DFT results

crystal, symmetry, system, theory, result, measured
TaIrCo2, P4/mmm, "Pd on the Ir site (Pd(Ir)), on 1 of 8 sublattice sites", PBE, unit-cell edge length a 3.770 Å; c-axis length 3.701 Å; average bond length at the dopant site (12 nearest neighbors) 2.662 Å; change in cell volume per atom 0.060 %, -
TaMoCo4, F-43m, -, PBEsol, unit-cell edge length a 6.581 Å, -
K4HgP2, R-3m, "Ba substituting for K (10-fold site), 1 in 16", r2SCAN, unit-cell edge length a 5.653 Å; average bond length at the dopant site (10 nearest neighbors) 3.681 Å; change in cell volume per atom -0.143 %, -
FeTi, Pm-3m, -, PBEsol, unit-cell edge length a 2.912 Å, "a = 2.978 Å (295 K, powder X-ray diffraction)"
cubic BaZrO3, -, "Hf on the Zr site (Hf(Zr)), on 1 of 7 sublattice sites", LDA, unit-cell edge length a 4.156 Å; average bond length at the dopant site (6 nearest neighbors) 2.063 Å; change in cell volume per atom -0.351 %, -
rock-salt CdO, -, -, LDA, unit-cell edge length a 4.640 Å, a = 4.69 Å
Ta2NbSi6, C222, "Al substituting for Si (next to 3 Nb, 9 Si and 2 Ta), 16.7% Al", r2SCAN, unit-cell edge length a 4.801 Å; unit-cell parameter b 8.328 Å; c-axis length 6.646 Å; average bond length at the dopant site (14 nearest neighbors) 2.871 Å; change in cell volume per atom 2.046 %, -
C, R-3m, "substitutional As impurity (As(C)), 1-in-32 doping, with +0.5% equibiaxial strain parallel to (111)", PBEsol, unit-cell edge length a 2.528 Å; c-axis length 6.335 Å; average bond length at the dopant site (4 nearest neighbors) 1.799 Å; change in cell volume per atom 2.981 %, -
hexagonal NiSb, -, -, PBEsol, unit-cell edge length a 3.914 Å; c-axis length 5.078 Å; mass density 8.896 g/cm³; mean nearest-neighbor separation 2.565 Å; shortest interatomic contact 2.539 Å, "a = 3.938 Å (breithauptite, NiAs type, X-ray diffraction), density = 8.74 g/cm³ (breithauptite, X-ray density)"
half-Heusler TiNiSi, -, -, PBE, unit-cell edge length a 5.575 Å; mass density 5.162 g/cm³; mean nearest-neighbor separation 2.414 Å; shortest interatomic contact 2.414 Å, -
Li21AlGa13, R3, -, PBEsol, unit-cell edge length a 11.50 Å; c-axis length 13.82 Å, -
Ba2SrSn3O9, P-3m1, -, PBE, unit-cell edge length a 5.890 Å; c-axis length 7.205 Å, -
Hf4Ti3N7, R-3m, "O on the N site (O(N)) (site 1 of 4), with 14.3% oxygen", r2SCAN, unit-cell edge length a 3.123 Å; c-axis length 53.55 Å; average bond length at the dopant site (6 nearest neighbors) 2.271 Å; change in cell volume per atom 0.271 %, -
lonsdaleite-type Sn, -, -, r2SCAN, unit-cell edge length a 4.628 Å; c-axis length 7.621 Å; mass density 5.577 g/cm³; mean nearest-neighbor separation 2.839 Å; shortest distance between non-H atoms 2.839 Å, "Sn (β (white, body-centred tetragonal), I41/amd): density = 7.29 g/cm³"
CoTi, -, "film, in (110) orientation,, approximately 8 Å thick", PBE, unit-cell edge length a 2.971 Å; unit-cell parameter b 4.201 Å; mean nearest-neighbor separation 2.481 Å; separation of the outermost nuclei along the surface normal 6.439 Å, -
γ-PtBi2, -, "Sn on the Bi site (Sn(Bi)) (site 2 of 3), on 1 of 18 sublattice sites", PBEsol, unit-cell edge length a 6.583 Å; c-axis length 6.086 Å; average bond length at the dopant site (3 nearest neighbors) 2.733 Å; change in cell volume per atom -0.435 %, -